Calculated properties

Task: estimate the DFT-PBEsol result for the zirconium nickel germanide ZrNi3Ge2 (P6_3/mmc).
Answer: density of states within about 0.4 eV of the Fermi level 0.638 states/eV per atom

Q: What does CAM-B3LYP give for Cl6 Fr2 Te1 (Fm-3m) (+2.4% biaxial strain in the (110) plane, other dimensions held)?
A: The calculated smallest direct gap is 6.362 eV and the median energy of the optical transitions is 12.18 eV.

Q: What does DFT-PBEsol give for TiNbAu8Ag2 (P4/mmm)?
A: The calculated band gap is 0.00 eV.

Task: estimate the r²SCAN+D3(BJ) result for WNb2S2Te4 (P3m1).
Answer: volume 24.1 Å³ per atom

Task: estimate the Stillinger-Weber (force field) result for the cadmium zinc telluride Cd2Zn3Te5 (I-4m2).
Answer: elastic constant C44 21.52 GPa, Poisson's ratio (Hill average) 0.318, longitudinal speed of sound in a polycrystal 3.613 km/s, transverse speed of sound in a polycrystal 1.866 km/s and elastic Debye temperature 199.0 K

Task: estimate the rVV10 result for C18H8N4O2 (C2/m) (at 0.5 GPa).
Answer: volume 9.3 Å³ per atom
Experiment gives C18H8N4O2 (C2/m) at ambient pressure a volume of 10.04 Å³/atom (296 K, diffraction).

Task: estimate the DFT-HSE06 result for Ag3CuS2 (I41/a) (-1.6% biaxial strain in the (001) plane) (remark: doubtful).
Answer: extinction coefficient at 589 nm 0.162

Task: estimate the DFT-r2SCAN result for Cd1 Ge1 K2 Se4 (I-4).
Answer: formation energy -0.93 eV per atom